First-principles data

With rev-vdW-DF2, we obtain for the (11-20) surface of ZnSnAsSb in R3m (6.4 Å film) (remark: doubtful) an electronic density of states near the Fermi level (within about 0.2 eV) of 0.259 states/eV per atom.
Calculations on a C-for-N substitution in GaAlN2 in R-3m (7.14% C doping) with PBE0 (remark: doubtful: the moment doesn't fit the electron count, so bands are partly filled on this k-mesh) yield a theoretical largest energy gap near the Fermi level of 2.796 eV, a theoretical highest occupied to lowest unoccupied eigenvalue gap of 0.000 eV, a cell spin magnetic moment of 0.749 Bohr magnetons and a largest local spin magnetic moment μ_spin of 0.147 Bohr magnetons.
With r²SCAN, we obtain for neutral Sn on the Si site (next to 1 Ge and 3 Sn) in Sn3Ge3Si2 in P3m1 (cell size N_atoms = 32) an electronic density of states near the Fermi level (within about 0.4 eV) of 0.064 states/eV per atom.
Calculations on Sc2InN3 in P-3m1 with GGA-PBEsol yield an E_f of -1.32 eV atom⁻¹.
Calculations on YScCl2 in P2/m with PBE+D3(BJ) yield an a-axis lattice constant of 6.074 Å, a b of 3.584 Å, a unit-cell edge length c of 9.275 Å, a ρ_calc of 3.435 g/cm3, a nearest-neighbor distance averaged over all atoms of 2.593 Å and a conventional unit cell angle β of 101.3 degrees.
Calculations on Si3C2Ge in I-4m2 with SevenNet-l3i5 (machine-learned potential) (remark: doubtful: it relaxed to a cell whose proportions differ from the given one's by over 8%) yield a bulk modulus B_0 of 128 GPa.
Calculations on a neutral S vacancy in Al2SeS in P-6m2 (32-atom cell, from the pure elements) with rev-vdW-DF2 yield an E_form of 3.92 eV.
Calculations on SrTiO3 in R3m with r²SCANh yield a theoretical band gap of 3.28 eV. When SrTiO3 (Pm-3m) is measured, the band gap is 3.24 eV (powder, diffuse reflectance).
With SCAN, we obtain for a (100)-oriented Bi2O2S surface in I4/mmm (slab thickness = 3.8 Å) (remark: doubtful: it includes the strain energy of another functional's geometry) a surface energy per unit area of 0.41 J/m^2.
With GGA-PBEsol, we obtain for the (110) surface of β-Y2Si2O7 in C2/m (16.1 Å film) a surface energy per unit area of 1.04 J/m^2.
Calculations on Si5Ge3 in Cm with Tersoff (force field) yield a mixing enthalpy (reference states: Si and Ge, both in space group C2/m) of -3.03 meV/atom.
Calculations on Pb3Sn2Se5 in C2/m with HSE yield a theoretical band gap of 0.35 eV.